Computed values

GGA-PBE run on PdCoSi4 (space group P4/mmm) finished: average DOS within approximately ±0.2 eV of the Fermi level = 0.232 states/eV per atom
GGA-PBE run on ScNiSi3 (space group Cmmm) finished: lattice parameter along the a axis = 3.843 Å, length of lattice vector b = 20.75 Å, c-axis length = 3.831 Å
PET-MAD-S 1.6+D3(BJ) (machine-learned potential) run on InGa3Se3S (space group P3m1) finished: G_Hill = 19.25 GPa, Young's modulus (Voigt–Reuss–Hill average) = 48.34 GPa, elastic constant C11 = 93.29 GPa, elastic constant C12 = 27.20 GPa, elastic constant C13 = 11.39 GPa, elastic constant C33 = 40.26 GPa
revTPSS run on AuScSTe (space group R3m) finished: calculated electronic band gap = 0.00 eV
rev-vdW-DF2 run on TiMo4Te6Se4 (space group P3m1) finished: theoretical density = 7.149 g/cm3, average nearest-neighbor distance ⟨dNN⟩ = 2.660 Å, lattice parameter along the a axis = 3.469 Å, c-axis length = 33.73 Å, average of the 6 shortest interatomic distances from the Mo site = 2.660 Å
PET-OMat-S (machine-learned potential) run on Au3Cu3Sn2 (space group Amm2), +3% uniaxial strain along [100] finished: cell volume per atom = 17.5 A^3/atom
r2SCAN meta-GGA run on Co3PbN (space group Pm-3m) finished: magnetization M = 0.84 μB per atom
DFT-LDA run on MgZnO2 (space group R-3m) finished: E_form = -2.46 eV/atom
GGA-PBE run on CdMgSTe (space group R3m), +1% biaxial strain in the (10-10) plane finished: calculated minimum direct energy gap = 0.658 eV
GGA-PBE run on In (space group R-3m) (remark: doubtful: it relaxed to a cell whose proportions differ from the given one's by over 8%) finished: average DOS within approximately ±0.4 eV of the Fermi level = 0.461 states/eV per atom, ω_max(Γ) of the simulation cell = 118.0 1/cm
GGA-PBE run on Mg10TlGa (space group C2), -1.5% biaxial strain in the (001) plane (remark: doubtful) finished: total energy per atom referenced to zero strain = 2.127 meV/atom
PBE+U run on NiSO3 (space group Pnma) finished: cell volume per atom = 10.8 A^3/atom
GGA-PBEsol run on ZnCr2Se4 (space group Fd-3m) finished: largest atomic spin magnetic moment = 3.027 μ_B; vs measured: ordered moment = 3.04 μB (for Cr, at 1.5 K, by neutron diffraction, on a powder)
SevenNet-0 (machine-learned potential) run on fcc Cu finished: cell volume per atom = 11.8 A^3/atom; vs measured: volume = 11.58 Å³/atom (diffraction)
MACE-MPA-0 (machine-learned potential) run on SmPtNiSi2 (space group I4mm) (remark: without LO-TO splitting) finished: ω_max(Γ) = 321 1/cm
r2SCAN meta-GGA run on Sc2In3Al2N7 (space group R3m), +0.5% uniaxial strain along [0001] finished: hole effective mass mh* harmonically averaged over directions = 0.607 m_0, total energy per atom referenced to zero strain = 0.301 meV/atom, uniaxial stress (tension positive) = 2.055 GPa
GGA-PBEsol run on NiC6 (space group P6/mmm) finished: E_form = 0.32 eV/atom
GGA-PBEsol run on Sr2FeTaO6 (space group P4/mmm), -1.6% uniaxial strain along [100] finished: calculated electronic band gap = 0.00 eV; vs measured: Sr2FeTaO6 (alloy, Pnma): band gap = 2.08 eV (nanostructure, diffuse reflectance)
WC run on In6SbBi5 (space group Pmm2) (remark: doubtful) finished: average DOS within approximately ±0.4 eV of the Fermi level = 0.295 states/eV per atom
GGA-PBE run on GeSiO4 (space group Cmmm), at 4 GPa finished: lowest zone-center optical phonon frequency (negative if imaginary) = 179.5 1/cm, average ε∞ = 3.890, static refractive index n(0) averaged over directions = 1.972
GGA-PBE run on PbCdS2 (space group P3m1) finished: hole effective mass mh* harmonically averaged over directions = 0.797 m_0
MACE-MPA-0+D3(BJ) (machine-learned potential) run on BaSrTi2O6 (space group Cm), -1% biaxial strain in the (001) plane finished: cell volume per atom = 12.5 A^3/atom
r2SCAN meta-GGA run on Sr2MgWO6 (space group I4/m) finished: cell volume per atom = 12.4 A^3/atom
r2SCAN meta-GGA run on La3YO6 (space group P3m1) (remark: doubtful: it includes the strain energy of another functional's geometry) finished: E_form = -3.76 eV/atom
GGA-PBEsol run on KFe2BiAs (space group I4mm), +2.25% biaxial strain in the (100) plane finished: average DOS within approximately ±0.2 eV of the Fermi level = 0.476 states/eV per atom, spin polarisation of the electronic states near the Fermi level = 14.63 %, largest atomic spin magnetic moment = 1.953 μ_B, average in-plane normal stress (+ tensile, − compressive) = -0.164 GPa
HSE06 hybrid DFT run on LuScAl2O6 (space group Imm2) finished: calculated electronic band gap = 5.63 eV
PET-OMat-S (machine-learned potential) run on PbZrO3 (space group Amm2), -1.5% uniaxial strain along [010] finished: cell volume per atom = 14.9 A^3/atom; vs measured: unstrained PbZrO3 (Amm2): volume = 14.36 Å³/atom (diffraction)
WC run on Cs2NaYCl6 (space group Fm-3m) (remark: doubtful) finished: hole effective mass mh* harmonically averaged over directions = 1.661 m_0
r²SCAN+rVV10 run on Sn2CSi (space group P2_1/m) (remark: doubtful: it includes the strain energy of another functional's geometry) finished: E_form = 0.46 eV/atom
rev-vdW-DF2 run on CaF2-type CoSi2, -0.8% biaxial strain in the (001) plane (remark: without LO-TO splitting) finished: ω_max(Γ) = 337 1/cm
PBE0@PBE run on InGa2N3 (space group Cm), +2% biaxial strain in the (100) plane finished: calculated minimum direct energy gap = 1.924 eV
MACE-MPA-0 (machine-learned potential) run on Ca4As2Se (space group P-6m2) (remark: without LO-TO splitting) finished: ω_max(Γ) = 301 1/cm